Calculated properties

formula & symmetry & system & theory & remark & result & expt. \\
\hline
sellaite (MgF2) & - & ε_biax = -2.4% in the (001) plane & PBEsol & - & cell volume per atom 10.6 Å³ per atom & unstrained MgF2 (P42/mnm): volume = 10.73 Å³/atom (diffraction) \\
InAlO3 & P63/mmc & +0.5% uniaxial strain along [0001] & PBEsol0 & - & calculated band gap E_g 4.63 eV & - \\
rutile NbO2 & - & - & PBE & - & electronic density of states near the Fermi level (within about 0.2 eV) 0.502 states/eV per atom & - \\
3R-MoSe2 & R3m & +0.75% biaxial strain in the (0001) plane & LDA & - & cell volume per atom 19.5 Å³ per atom & - \\
monoclinic Si5C3 & No. 6 & uniaxial ε_[100] = +2%, ε_⊥ = 0 & r2SCAN & - & ⟨d_NN⟩ 1.852 Å; shortest Si nearest-neighbour distance 1.852 Å; distance from silicon to the furthest atom in its first coordination sphere 2.094 Å & - \\
trigonal B2AlP2As & No. 156 & uniaxial ε_[0001] = +2.4%, ε_⊥ = 0 & PBE0 & - & calculated direct gap E_g,dir 3.100 eV & - \\
rhombohedral Ru4Ge3Si & No. 146 & ε_biax = +2% in the (0001) plane & GW (G0W0 from PBE) & doubtful: the step to a band edge, which was taken from another method's bands, may not hold here & calculated direct gap E_g,dir 0.336 eV & - \\
Ta2O5 & Cmmm & -1.5% biaxial strain in the (010) plane & PBE & - & hole effective mass m_h* harmonically averaged over directions 2.018 m0 & - \\
trigonal InGaAsSb & No. 156 & ε_biax = -1.2% in the (0001) plane & PBE & - & cell parameter a 4.319 Å; c lattice constant 7.305 Å; calculated density 5.365 g cm⁻³; ⟨d_NN⟩ 2.642 Å; shortest As nearest-neighbour distance 2.598 Å; distance from arsenic to the furthest atom in its first coordination sphere 2.675 Å & - \\
trigonal AuCuSnSb & No. 156 & - & PBE & - & ρ_0λ within the basal plane 9.946 10⁻¹⁶ Ω m²; ρλ along the c-axis 13.41 10⁻¹⁶ Ω m² & - \\
2H-WSe2 & - & - & GFN1-xTB (tight binding) & - & conduction-band effective mass 0.56 m0 & - \\
α-quartz SiO2 & No. 154 & ε_biax = +1% in the (0001) plane & PBEsol+D3(BJ)-ATM & - & calculated direct gap E_g,dir 6.067 eV & unstrained SiO2 (P42/mnm): optical gap = 8.75 eV (single crystal, 290 K, optical absorption threshold) \\
trigonal Au5CuSn6 & No. 164 & ε_biax = -1.6% in the (0001) plane & r2SCAN & - & perpendicular strain ε_⊥ along the (0001) normal 1.202 % & - \\
trigonal HgZnSe2 & No. 156 & ε_biax = +0.8% in the (10-10) plane & r2SCAN & - & strain energy 0.790 meV atom⁻¹; mean in-plane stress (negative in compression) 0.678 GPa & - \\
monoclinic RbNi2F6 & No. 15 & - & PBE+U & - & largest atomic spin magnetic moment 2.310 Bohr magnetons & - \\
rhombohedral KLaO2 & No. 166 & ε_biax = +1.2% in the (10-10) plane & PET-OMat-S+D3(BJ) (machine-learned potential) & without LO-TO splitting & highest phonon wavenumber at q = 0 (without LO–TO splitting) 409 1/cm & - \\
CdMn2SiO5 & P4/nmm & - & PBE+U & - & calculated E_CBM − E_VBM over the mesh k-points only (may exceed the true E_g, taken as 0 if below 0.1 eV) 1.29 eV & - \\
AgCr2Ga3O8 & Pmna & - & r2SCAN & - & net magnetic moment μ 0.43 Bohr magnetons per atom & - \\
SnSe & - & atomically thin sheet & PBE & doubtful: the cell's symmetry or starting geometry may have kept it from a lower structure & hole effective mass m_h* harmonically averaged over directions 0.090 m0; average in-plane Young's modulus of the sheet 47.46 N/m & - \\
hexagonal TiNbAlC & No. 187 & - & PBEsol & - & cell volume per atom 13.9 Å³ per atom & - \\
tetragonal IrPtCoAl3 & No. 99 & under uniaxial strain of +0.8% in the [100] direction & PBEsol & - & c lattice constant 9.462 Å; calculated density 11.17 g cm⁻³; ⟨d_NN⟩ 2.540 Å; shortest Ir nearest-neighbour distance 2.584 Å; distance from iridium to the furthest atom in its first coordination sphere 3.014 Å; avg. transverse strain ε_T -0.307 % & - \\
AgP2BiSe6 & - & sheet, -3% biaxial strain in its plane & revPBE+D3(BJ) & - & calculated band gap E_g 1.53 eV & - \\
LaBr2 & - & atomically thin sheet, biaxial in-plane strain ε = +2% & PBE & - & ⟨d_NN⟩ 3.076 Å; z_max − z_min of the atomic positions 3.739 Å; shortest La nearest-neighbour distance 3.076 Å; distance from lanthanum to the furthest atom in its first coordination sphere 3.076 Å & - \\
cubic Ca3PbF8 & No. 221 & - & PBE0@PBE & - & calculated band gap E_g 7.26 eV & - \\
hexagonal TaW2MoS8 & No. 187 & +1% biaxial strain in (0001), no Poisson relaxation & r2SCAN+rVV10 & - & electronic density of states near the Fermi level (within about 0.4 eV) 0.167 states/eV per atom & - \\
SbBN2 & P-62m & - & r2SCAN & - & calculated band gap E_g 0.00 eV & - \\
CSi3O8 & R3m & - & MACE-MPA-0 (machine-learned potential) & - & cell volume per atom 15.3 Å³ per atom & - \\
Eu2SeTe & R-3m & - & PBE & - & mean carrier speed at the Fermi energy 1.414 10⁵ m/s; largest atomic spin magnetic moment 6.606 Bohr magnetons & - \\
Pb3Sn2Se2Te3 & I4mm & at 2 GPa & PET-OMat-S (machine-learned potential) & - & cell volume per atom 31.0 Å³ per atom & - \\
NaCl-type LiI & - & - & PBEsol & without LO-TO splitting & highest phonon wavenumber at q = 0 (without LO–TO splitting) 164 1/cm & LiI (Fm-3m): highest zone-centre phonon = 144 cm⁻¹ (film, far-infrared transmission) \\
monoclinic In5AlSb6 & No. 8 & - & SevenNet-0 (machine-learned potential) & - & modulus of rigidity (Hill average) 12.72 GPa; isotropic Young's modulus in the Voigt–Reuss–Hill (VRH) scheme 34.44 GPa; Poisson's ratio (Voigt–Reuss–Hill average) 0.353; empirical-model Hv 1.921 GPa; polycrystalline longitudinal sound velocity 3.286 km/s; transverse sound velocity v_t of the polycrystalline aggregate 1.564 km/s & - \\
monoclinic WZrS2Se2 & No. 6 & - & GFN1-xTB (tight binding) & doubtful: it relaxed to a cell whose proportions differ from the given one's by over 8% & compression modulus 52 GPa & - \\